DFT results

HSE06@PBE predicts that monoclinic SnGeSiN₄ (space group P2₁/m, No. 11) ((001)-plane biaxial strain: -3%, cell clamped out of plane) has a computed E_gap of 3.71 eV.

DFT (LDA) gives tetragonal LuTaO₄ (space group I-4m2, No. 119) a computed E_gap of 2.56 eV.

Experimentally, unstrained FeAs (Pnma) has a band gap of 0 eV (metallic, no gap). DFT-PBE predicts that MnP-type FeAs (space group Pnma) (-1.5% biaxial strain in the (100) plane) has a computed E_gap of 0.00 eV.

PW91 predicts that cubic MnNiGeSn (space group F-43m, No. 216) has a computed E_gap of 0.00 eV.

HSE06@PBE gives MgZnSe2 (space group P3m1) (-0.8% biaxial strain in the (0001) plane) a computed E_gap of 2.67 eV.

PBE0 predicts that tetragonal YScN₂ (space group P4/mmm, No. 123) (+0.8% axial strain in the [110] direction) has a computed E_gap of 1.70 eV.

DFT-PBE gives orthorhombic Pt₂AuAg (space group Pmm2, No. 25) a computed E_gap of 0.00 eV.

PBE0 gives orthorhombic BaPbHfZrO₆ (space group Pmmm, No. 47) a computed E_gap of 5.37 eV.

SCAN gives tetragonal BaSrMo₂O₆ (space group P4/mmm, No. 123) a computed E_gap of 0.00 eV.

GW (G0W0@PBE) predicts that zinc-blende GeC (space group F-43m, No. 216) (uniaxial strain ∥ [111]: +3.6%, transverse dimensions constant) has a computed E_gap of 2.17 eV.

HSE06@PBE predicts that Cd2SSe (space group R3m) has a computed E_gap of 1.40 eV.

As measured, LiSrAlF6 (P-31c) has an optical gap of 10.4 eV (optical absorption edge). HSE06@PBE predicts that trigonal LiSrAlF₆ (space group P312, No. 149) has a computed E_gap of 9.73 eV.

Experiment gives K2PdC2 (P-3m1) an optical gap of 2.55 eV (at the absorption edge's inflection point, at an unstated temperature, by diffuse reflectance, on a powder). DFT-PBEsol gives K2PdC2 (space group P-3m1) (on the lattice of Rb2PdC2) a computed E_gap of 1.22 eV.

As measured, unstrained In2S3 (I41/amd) has a band gap of 2.12 eV (powder, optical characterisation). GW (G0W0@PBE) predicts that corundum-type In₂S₃ (+1.6% biaxial strain parallel to (0001)) (remark: doubtful: the step to a band edge, which was taken from another method's bands, may not hold here) has a computed E_gap of 0.55 eV.

Experimentally, unstrained ScAl2 (C15 (Cu2Mg type), Fd-3m) has a band gap of 0 eV (a metal, no gap). DFT-PBEsol gives C15 ScAl2 (space group Fd-3m) (+1.5% uniaxial strain along [111]) a computed E_gap of 0.00 eV.

Measurements on unstrained TiB2 (P6/mmm) find a band gap of 0 eV (a metal, no gap). revPBE predicts that AlB2-type TiB2 (space group P6/mmm) (-3% biaxial strain in the (11-20) plane) has a computed E_gap of 0.00 eV.

r2SCAN+SOC predicts that AgCuTcCl6 (space group R3) has a computed E_gap of 0.00 eV.

Experimentally, unstrained BN (hexagonal, P63/mmc) has a band gap of 6.0 eV. GW (G0W0@PBE) predicts that h-BN (space group P63/mmc) (-3% uniaxial strain along [1-100], other dimensions held) has a computed E_gap of 5.25 eV.

HSE06@PBE predicts that trigonal ordered Ge₀.₁₂₅Si₀.₈₇₅C (space group P3m1, No. 156) (-1.5% axial strain in the [0001] direction) has a computed E_gap of 2.95 eV.

HSE06@PBE gives monoclinic Y₂GeSiO₇ (space group Cm, No. 8) (+0.75% axial strain in the [001] direction) a computed E_gap of 6.17 eV.

When KTa0.5Nb0.5O3 (alloy) at ambient pressure is measured, the band gap is 3.6 eV. DFT-HSE06 gives rhombohedral K₂TaNbO₆ (space group R3m, No. 160) (4 GPa) a computed E_gap of 3.39 eV.

HSE06@PBE gives an atomically thin sheet of Mo₃SSe₃Te₂ (-0.5% equibiaxial in-plane strain) a computed E_gap of 1.95 eV.

DFT-HSE06 gives SrCaSn2O6 (space group Imm2) a computed E_gap of 3.65 eV.

HSE06@PBE gives orthorhombic HfSnO₄ (space group Cmmm, No. 65) (+1.2% axial strain in the [100] direction) a computed E_gap of 4.09 eV.

HSE06@PBE predicts that Li2HfWO6 (space group R3) (-3% uniaxial strain along [0001]) has a computed E_gap of 4.93 eV.

Experiment gives Si0.5Ge0.5 (alloy, amorphous) an optical gap of 1.45 eV (film, hydrogenated a-Si,Ge:H, about 50 at.% Ge, glow discharge, Tauc plot). GW (G0W0@PBEsol) predicts that SiGe (space group P3m1) has a computed E_gap of 0.61 eV.

As measured, ZrSe2 (P-3m1) has a band gap of 1.1 eV (1T). DFT-r2SCAN gives ZrSe2 (space group P-3m1) a computed E_gap of 0.32 eV.

PBE0 gives Mo2S2SeTe (space group P3m1) (+0.5% biaxial strain in the (0001) plane) a computed E_gap of 1.39 eV.

In experiments on unstrained CaF2 (Fm-3m), the band gap is 12.0 eV (approximate value). HSE06@PBE gives cubic CaF₂ (space group Fm-3m, No. 225) (-2.4% biaxial strain parallel to (001)) a computed E_gap of 9.61 eV.

PW91 predicts that monoclinic ordered Sn₀.₄Si₀.₆C (space group Cm, No. 8) has a computed E_gap of 1.10 eV.

When ZnSe (F-43m) is measured, the band gap is 2.7 eV (p-type). HSE06@PBE predicts that zinc-blende ZnSe (space group F-43m, No. 216) (+1.2% axial strain in the [110] direction) has a computed E_gap of 2.31 eV.

In experiments on InP (F-43m), the band gap is 1.35 eV (sphalerite, at Γ). GW (G0W0@LDA) predicts that zinc-blende InP (space group F-43m, No. 216) has a computed E_gap of 1.39 eV.